Calculated properties

When Cs2PbGeCl6 (space group Fm-3m, no. 225) is calculated with r2SCAN, the calculated bandgap energy is 1.55 eV. We ran LDA on the cesium aluminum bromide CsAlBr4 (space group Pnma, no. 62) (remark: doubtful: it includes the strain energy of another functional's geometry) and found that its E_form is -1.66 eV per atom. We ran r2SCAN on a Sb_Sn center in SnGe4C (space group P3m1, no. 156) (1 of 4 replaced) and found that its a-axis lattice constant is 3.920 Å, its lattice parameter c is 9.625 Å, its average distance from the impurity site to the 4 nearest atoms is 2.596 Å and its relative variation of the volume per atom is 1.139 %. We ran HSE06 on the (11-20) face of InGaPAs (space group R3m, no. 160) (d_slab = 4.1 Å) and found that its calculated bandgap energy is 2.50 eV. We ran PBE on a nanosheet of ScSbSe2S (remark: doubtful) and found that its CBM depth below vacuum is 3.68 eV. We ran PBE+D3(BJ) on a neutral Cl interstitial in Zn2NCl (space group P3m1) (under +2% of biaxial strain in the (0001) plane (on the ordered crystal's own axes), 36-atom cell) (remark: doubtful) and found that its max. atomic spin moment ms is 0.577 μB. When a thin film exposing the (110) face of aluminum phosphide AlP (thickness: approx. 10 Å) is calculated with HSE06, the ionization potential is 6.20 eV. We ran r2SCAN on the (11-20) face of ordered K0.5Na0.5I (space group R-3m, no. 166) (d_slab = 4.7 Å) and found that its calculated minimum direct band gap is 4.387 eV. When GeSb2Se4 (space group R3m, no. 160) is calculated with HSE03 (remark: doubtful: the step to a band edge, which was taken from another method's bands, may not hold here), the calculated minimum direct band gap is 0.298 eV. When the (0001) face of corundum-type In2O3 (d_slab = 9.6 Å) is calculated with PBEsol+D3(BJ), the CBM depth below vacuum is 5.61 eV. As measured, In2O3 (Ia-3) has an electron affinity of 4.45 eV. We ran PET-OMat-S (machine-learned potential) on HfZr2N3 (space group P-3m1) and found that its elastic modulus C44 is 161.8 GPa, its polycrystalline Poisson's ratio ν (Hill average) is 0.268, its polycrystalline P-wave velocity is 6.689 km s⁻¹, its polycrystalline shear wave velocity is 3.764 km s⁻¹ and its θD from the mean sound velocity is 544.9 K. When Al3InSb2As2 (space group Cmm2, no. 35) is calculated with PBE+D3, the mh* (harmonic average over directions) is 0.158 m_0, the G_Hill is 30.90 GPa, the modulus of elasticity (Hill average) is 78.52 GPa, the highest zone-center phonon frequency of the computed cell is 348.9 cm-1 and the ΔH_mix relative to Al3InSb4 (P-43m) and Al3InAs4 (P-43m) is 29.88 meV per atom. We ran r2SCAN on M-YTaO4 (space group C2/c, no. 15) and found that its a-axis lattice constant is 6.989 Å, its unit-cell edge length b is 10.97 Å and its lattice parameter c is 5.059 Å. In the lab, YTaO4 (C2/c) shows b = 10.931 Å (powder X-ray diffraction, on the paper's own axes). We ran PBEsol on the (100) surface of In2BAlN4 (space group I-4) (6.8 Å film) and found that its mean nearest-neighbour (NN) spacing is 1.675 Å, its slab thickness between the outermost nuclei is 5.933 Å and its minimum atomic pair distance r_min is 1.355 Å. When Ta2Nb2AsP3 (space group Cm, no. 8) is calculated with PET-OMAD-S (machine-learned potential), the E_form is -0.97 eV per atom. When a Va_Zn^× center in Tl2ZnGeSe4 (space group I-42m, no. 121) (32-atom cell, μi = μi(pure element)) is calculated with PBE (remark: doubtful: it includes the strain energy of another functional's geometry), the energy of formation is 2.47 eV.